Simulation summary

| Compound | Space group | measured | Method | Remark | Volume [Å³ per atom] |
|---|---|---|---|---|---|
| rhombohedral BFO | No. 161 | volume 12.36 Å³/atom (296 K, diffraction) | PBEsol | not the ground state | 11.5 |
| GaAlSe3 | Cc | - | PET-OMat-S (machine-learned potential) | - | 26.2 |
| MnP-type platinum monogermanide | No. 62 | volume 16.14 Å³/atom (diffraction) | optB88-vdW | - | 17.3 |
| cubic calcium dibromide | No. 225 | CaBr2 (Pnnm): volume 32.74 Å³/atom (diffraction) | r²SCAN | - | 30.3 |
| half-Heusler TiPtGe | - | - | PBE | - | 17.9 |
| monoclinic CoNi3Al8 | No. 12 | - | LDA | - | 14.5 |
| Mg2AuAgZn2 | P-6m2 | - | PBE | - | 17.6 |
| rhombohedral palladium dichloride | No. 166 | PdCl2 (Pnnm): volume 23.33 Å³/atom (diffraction) | rev-vdW-DF2 | - | 20.8 |